Measurements on unstrained TiO2 (anatase, I41/amd) find a highest zone-centre phonon of 639 cm⁻¹ (powder, Raman). Calculations on anatase TiO₂ (I4₁/amd, no. 141) (-0.75% [100] uniaxial strain) with PBEsol (remark: without LO-TO splitting) yield a top optical phonon of 631 cm⁻¹.

Experimentally, unstrained SiO2 (α-quartz, P3121) has a band gap of 8.9 eV. Calculations on SiO₂ (C222₁, no. 20) (+4.5% [001] uniaxial strain) with optB88-vdW (remark: doubtful: the cell's symmetry or starting geometry may have kept it from a lower structure) yield a calculated band gap of 5.3 eV.

With HSE06, we obtain for lithium oxide (LiO₈) (Cm, no. 8) (at p = 3 GPa) (remark: doubtful: it relaxed to a cell whose proportions differ from the given one's by over 8%) a lowest optical phonon at the zone centre (negative if imaginary) of 60.81 cm⁻¹.

Calculations on dehydroxylated pyrophyllite (Al₂Si₄O₁₁) (P1̄, no. 2) (+1.5% [010] uniaxial strain) with HSE06+D3(BJ) (remark: without LO-TO splitting) yield a top optical phonon of 1143 cm⁻¹.

Calculations on intermetallic MgScPtRh (F4̄3m, no. 216) with rSCAN yield a mean Fermi velocity of 4.177 10⁵ m/s.

Calculations on intermetallic Ag₃Pd₅Ni₂ (Pm, no. 6) with HSE06 (remark: doubtful) yield a volume of 15 Å³ per atom.

With r2SCAN, we obtain for ordered In₀.₅Al₀.₅Bi (Pmmn, no. 59) an elastic Debye temperature of 175.3 K.

With PBEsol, we obtain for ordered Zr₂Ni₂Al₀.₅Ga₀.₅Sb (I4̄, no. 82) a volume of 18 Å³ per atom.

Calculations on chalcopyrite BeSiAs₂ with PBEsol yield a lowest optical phonon at the zone centre (negative if imaginary) of 114.8 cm⁻¹, a mean lattice thermal conductivity at 300 K of 112.1 W/(m K), a lattice thermal conductivity across the c axis at 300 K of 110.3 W/(m K), a lattice thermal conductivity along the c axis at 300 K of 115.8 W/(m K) and a mean lattice thermal conductivity at 300 K with a single isotope of each element of 113.1 W/(m K).

Calculations on sodium yttrium indium oxide (Na₂YInO₄) (P2/m, no. 10) (with the lattice vectors of Na₂YBiO₄) with PBEsol (remark: without LO-TO splitting) yield a top optical phonon of 468 cm⁻¹.

Calculations on calcium aluminum gallium oxide (CaAlGa₃O₇) (P1, no. 1) (-1% [010] uniaxial strain) with PBEsol yield a volume of 13 Å³ per atom.

Calculations on intermetallic CaAg₂Zn₂ (I4/mmm, no. 139) with PBEsol+U yield a density of states within about 0.2 eV of the Fermi level of 0.440 states/eV per atom.

With LDA, we obtain for intermetallic CrMn₂Ni (P4/mmm, no. 123) (+1.5% strain along the [100] axis, no transverse cell relaxation) (remark: doubtful) a net moment of 1.1 μB per atom.

Calculations on potassium barium ruthenium oxide (KBaRu₂O₆) (Pmmm, no. 47) with MACE-MPA-0 (machine-learned potential) yield an energy of formation of -1.6 eV per atom.

With r2SCAN, we obtain for ordered AlP₀.₄As₀.₆ (I4̄m2, no. 119) (at p = 3 GPa) a lattice constant a of 3.915 Å, a lattice constant c of 27.63 Å, a density of 3.306 g/cm³, a mean distance to the nearest neighbour of 2.391 Å, a shortest distance from As to its first shell of neighbours of 2.418 Å and a longest distance from As to its first shell of neighbours of 2.419 Å.

With mBEEF, we obtain for rhombohedral LaCuO₃ (-2.4% [0001] uniaxial strain) a density of states within about 0.2 eV of the Fermi level of 0.259 states/eV per atom, an energy relative to the unstrained cell of 5.337 meV/atom and a uniaxial stress, positive in tension of -5.517 GPa.